Tl2CuC2O6 (P2_1/c) was studied in r²SCAN, where its ΔEf equals -1.22 eV atom⁻¹.
Sc2YCaSe4 (P2/m) was studied in r²SCAN, where its ΔEf equals -1.96 eV atom⁻¹.
NiO2 (P6_3/mmc) was studied in r²SCAN+U+rVV10, where its ΔEf equals -0.65 eV atom⁻¹.
Within r²SCAN, Co9ZrMg2 (R-3m) is found to have a ΔEf of -0.04 eV atom⁻¹.
Mo3WSe4S4 (P-6m2) was studied in r²SCAN+rVV10, where its ΔEf equals -0.83 eV atom⁻¹.
Within r²SCAN, PdZnCsF6 (Imma) is found to have a ΔEf of -2.26 eV atom⁻¹.
Pa2Na2Te5 (Cmce) was studied in r²SCAN+rVV10, where its ΔEf equals -1.09 eV atom⁻¹.
CuPd3Sr2As4 (P-4m2) was studied in r²SCAN, where its ΔEf equals -0.77 eV atom⁻¹.
Within r²SCAN, SnTi2Hf (P4/mmm) is found to have a ΔEf of -0.29 eV atom⁻¹.
CaY4Sb5 (Immm) was studied in r²SCAN+rVV10, where its ΔEf equals -1.31 eV atom⁻¹.
PuRhPdAu (Pmmm) was studied in r²SCAN, where its ΔEf equals -0.62 eV atom⁻¹.
Al3WTi6 (P2_1/m) was studied in r²SCAN, where its ΔEf equals -0.30 eV atom⁻¹.
Within r²SCAN, ZrCu2Li2Se4 (C2/m) is found to have a ΔEf of -1.06 eV atom⁻¹.
cubic Laves phase Co2Zr was studied in r²SCAN, where its ΔEf equals -0.21 eV atom⁻¹. Experimentally, it has a formation enthalpy of -107 kJ/mol (298 K, direct synthesis calorimetry).
Within r²SCAN+rVV10, ScLa2Sb2 (P4/mbm) is found to have a ΔEf of -1.15 eV atom⁻¹.
GaCu2NdSr2O7 (Ima2) was studied in r²SCAN, where its ΔEf equals -2.33 eV atom⁻¹.